Simulation summary

D022 NbNi3 by PBEsol → density of electronic states g(E) within roughly 0.4 eV on either side of the Fermi level 0.522 states/eV per atom
beta-Ga2O3 (space group C2/m), +2% biaxial strain in the (001) plane by r²SCAN → total (electronic + ionic) dielectric constant 11 [experiment: unstrained Ga2O3 (C2/m): static permittivity 10 (approximate)]
BaCu3O4 (space group Cmmm), +3% (010) biaxial strain, out-of-plane dimension fixed by HSE06 (remark: doubtful) → net magnetization 0.1 μB/atom
B3N2As (space group P3m1) by MACE-MPA-0 (machine-learned potential) (remark: without LO-TO splitting) → highest optical phonon frequency at Γ 1072 cm-1
MnNi7 (space group Fm-3m) by r²SCAN → density of electronic states g(E) within roughly 0.2 eV on either side of the Fermi level 0.899 states/eV per atom, degree of spin polarisation around E_F -69.55 %, maximum local spin moment 3.586 Bohr magnetons
AsGa3P2 (space group P3m1), -1.5% (0001) biaxial strain by r²SCAN0 → calculated E_g^dir 3.255 eV
Ba2Ge4Ni2SbSn (space group Amm2), keeping the Ba2Pt2SnSbGe4 lattice by HSE06 → density of electronic states g(E) within roughly 0.2 eV on either side of the Fermi level 0.323 states/eV per atom
AgF4Lu (space group P4/mmm) by PBE0-1/3 → calculated E_g^dir 6.359 eV, median of the energy distribution of optical transitions 16.06 eV
wurtzite InSb (space group P63mc), +3.6% shear strain between [1-100] and [0001] by M06-2X → calculated E_g^dir 2.736 eV [experiment: unstrained InSb (zinc blende, F-43m): band gap 0.23 eV (literature experimental data extrapolated to 0 K)]
B2AsSb (space group P-4m2), -0.75% uniaxial strain along [001] by PBEsol+D3 → cell volume per atom 16 Å³/atom
rutile-type H2Mg by PET-OMAD-S (machine-learned potential) → Hill shear modulus 28.68 GPa, aggregate Young's modulus Y (VRH) 72.98 GPa, stiffness matrix element C11 68.14 GPa, stiffness matrix element C12 47.52 GPa, stiffness matrix element C13 33.28 GPa, stiffness matrix element C33 124.4 GPa
Sn4TiS4Se6 (space group P3m1) by r²SCAN0 → calculated E_g^dir 2.122 eV
AgAl3Ti4 (space group Pmmm) by PBEsol → E_form -0.3 eV per atom
27R-CSi (space group R3m), -2% [0001] uniaxial strain by r²SCAN → lattice parameter along the a axis 3.084 Å, lattice parameter c 66.64 Å, mass density 3.276 g/cm3, average nearest-neighbor distance ⟨d_NN⟩ 1.865 Å, shortest center-to-vertex distance in the Si coordination polyhedron 1.862 Å, longest Si bond length in the first coordination shell 1.881 Å [experiment: unstrained CSi (27R, R3m): a = 3.073, c = 67.86 Å, density 3.21 g/cm³]
Ba2CrTeO6 (space group Fm-3m) by PBEsol (remark: doubtful) → E_form -2.1 eV per atom
Se2SnTe2Zn3 (space group R3m) by rVV10 → cell volume per atom 29 Å³/atom